Calculated properties

- Zr3TiGe4O12 (Pm): r2SCANh formation energy -2.6 eV per atom
- Mo2S3 (P21/m): DFT (r2SCAN) formation energy -0.8 eV per atom; vs experimental value: formation enthalpy -98 kcal/mol, or -0.85 eV/atom (298 K)
- BeB2C2 (Pmmn, #59): DFT (r2SCAN) formation energy -0.1 eV per atom
- WF6 (Pnma): r2SCAN+rVV10 formation energy -2.9 eV per atom; vs experimental value: WF6 (phase not stated): formation enthalpy -2.591 eV/atom (solid, referred to 298 K, above its melting point)
- BaCa2P2 (P-3m1): r2SCAN+rVV10 formation energy -1.4 eV per atom
- ScAu2 (I4/mmm, #139): DFT (r2SCAN) formation energy -0.9 eV per atom; vs experimental value: formation enthalpy -250.2 kJ/mol (high-temperature direct synthesis calorimetry)
- L12 MnNi3 (Pm-3m, #221): DFT (r2SCAN) formation energy -0.2 eV per atom
- Sc2Zr3N4 (P-3m1, #164): DFT-PBEsol formation energy -1.8 eV per atom
- Ca5Cu2 (C2/c, #15): DFT (r2SCAN) formation energy 0.0 eV per atom
- BaTi(PO4)2 (C2/c, #15): DFT (r2SCAN) formation energy -3.0 eV per atom
- Ba2In2O5 (Ima2): hybrid DFT (HSE06) formation energy -2.1 eV per atom
- Li2AgGa2 (R-3m): DFT (r2SCAN) formation energy -0.3 eV per atom
- HfTi2Al5 (I4/mmm): DFT (r2SCAN) formation energy -0.5 eV per atom
- chalcopyrite MgSnAs2 (I-42d): r2SCAN+rVV10 formation energy -0.4 eV per atom
- Mg14AlBi (P-6m2, #187): DFT (r2SCAN) formation energy 0.0 eV per atom
- Fe5(PO4)4 (P-1, #2): r2SCAN+U formation energy -2.2 eV per atom